Simulation summary

We ran DFT (r2SCAN) on Ti4Al3 in I4/mmm and found that its bulk resistivity at room temperature is 76.1 uOhm cm. When ordered Ta0.5Nb0.5P in Pmm2, no. 25 is calculated with hybrid DFT (HSE06), the theoretical band-gap energy is 0.00 eV. We ran WC on ordered Cd0.5Hg0.5Se in I-42d, no. 122 and found that its cell volume per atom is 28.9 A^3/atom. Experiment gives ScS (Fm-3m) a band gap of 0 eV (metallic, no gap). When rock-salt ScS in Fm-3m is calculated with HSEsol, the theoretical band-gap energy is 0.00 eV. We ran GAM on ordered In0.5Al0.5As0.25Sb0.75 in R3m, no. 160 and found that its cell volume per atom is 32.8 A^3/atom. In experiments on unstrained CdSe (zincblende, F-43m), the zone-centre TO phonon is 169 cm⁻¹ (300 K). We ran DFT (r2SCAN) on zinc-blende CdSe in F-43m (-3% biaxial strain in the (110) plane) (remark: without LO-TO splitting) and found that its highest optical phonon frequency at Γ is 172 cm^-1. In experiments on YTaN2O (alloy, Pnma), the band gap is 2.1 eV (diffuse reflectance). When YTaN2O in Pmc21, no. 26 is calculated with MN12-SX, the theoretical E_g^dir is 3.127 eV. We ran hybrid DFT (HSE06) on NaMgAs in P-6m2, no. 187 and found that its E_form is -0.53 eV/atom. When AlSiCN in P3m1 (at 8 GPa) is calculated with DFT (LDA), the cell volume per atom is 9.9 A^3/atom. When Na2LiAu3C6 in R32, no. 155 is calculated with DFT (r2SCAN), the theoretical density is 5.123 g cm⁻³, the ⟨d_NN⟩ is 1.735 Å, the lattice parameter a is 7.193 Å, the cell parameter along the c axis is 15.54 Å, the average distance d_avg from Li to the 6 nearest atoms is 2.287 Å and the average distance d_avg from Na to the 6 nearest atoms is 2.592 Å. We ran AM05 on Mg2SeTe in R-3m (at 1 GPa) and found that its theoretical band-gap energy is 0.51 eV. When HfZr2N in C2, no. 5 (-0.5% uniaxial strain along [100]) is calculated with DFT-PBEsol, the density of states within about 0.2 eV of the Fermi energy is 0.597 states/eV per atom, the strain-induced change in total energy is 0.238 meV per atom and the σ_uniaxial (tensile > 0) is -0.848 GPa. We ran SevenNet-l3i5 (machine-learned potential) on GaAl4N5 in I4/m (remark: without LO-TO splitting) and found that its highest optical phonon frequency at Γ is 688 cm^-1. We ran PET-OMat-S (machine-learned potential) on RbLaSSe in R3m and found that its elastic stiffness coefficient c44 is 18.26 GPa, its Poisson's ratio from the Hill-averaged bulk and shear moduli is 0.253, its longitudinal wave speed c_L in a polycrystal is 3.761 km s⁻¹, its aggregate shear-wave velocity V_S is 2.164 km s⁻¹ and its Debye temperature from elastic wave velocities is 223.3 K. We ran hybrid DFT (HSE06) on ordered Lu2Te0.5S2.5 in Pm, no. 6 and found that its average distance d_avg from Te to the 3 nearest atoms is 2.913 Å and its average distance d_avg from S to the 3 nearest atoms is 2.688 Å. We ran DFT-PBEsol on ordered Cs0.2K0.8H in C2/m, no. 12 (-1% biaxial strain in the (001) plane) and found that its lowest zone-center optical phonon frequency (negative if imaginary) is 46.72 cm^-1, its mean electronic dielectric constant ε_∞ is 2.990 and its direction-averaged n(0) is 1.729.